Computed values

| Compound | Symmetry | Case | measured | Theory | Remark | Computed largest eigenvalue gap in the neighborhood of the Fermi level [eV] | Computed gap between the highest occupied and lowest unoccupied levels [eV] |
|---|---|---|---|---|---|---|---|
| fergusonite lutetium tantalate | C2/c | - | - | TASK | - | 5.246 | 5.246 |
| Chevrel phase CeMo₆Se₈ | R3̄ | - | - | hybrid DFT (HSE06) | - | 0.521 | 0.521 |
| ordered Si₀.₅Ge₀.₅ | P4₁22 | P substitutional on Si (P_{Si}), on 1 of 32 sublattice sites | Si0.5Ge0.5 (alloy, amorphous): optical gap = 1.43 eV (film, hydrogenated a-Si,Ge:H, about 50 at.% Ge, magnetron sputtered, Tauc plot) | hybrid DFT (HSE06) | - | 0.886 | 0.000 |
| silver aluminum oxide | Pna2₁ | B substitutional on Al (B_{Al}), on 1 of 8 sublattice sites | undoped AgAlO2 (Pna21): band gap = 2.83 eV | HSEsol | - | 2.248 | 2.248 |
| NaLaRuH₆ | F4̄3m | - | - | CAM-B3LYP | - | 6.881 | 6.881 |
| CaGa4O7 | C2/c | - | - | r2SCAN0 | - | 5.691 | 5.691 |
| HgZn₇SeTe₇ | Pm | neutral antisite Se on the Te sublattice (Se_{Te}) (site 7 of 7), supercell of 32 atoms | - | optB88-vdW | - | 0.349 | 0.349 |
| Hf₃ZrTiSe₁₀ | - | Cl substitutional on Se (Cl_{Se}) (site 2 of 10) in a sheet, on 1 of 20 sublattice sites | - | hybrid DFT (HSE06) | doubtful: a missing or small moment may come from starting with too little spin, or none | 1.101 | 0.000 |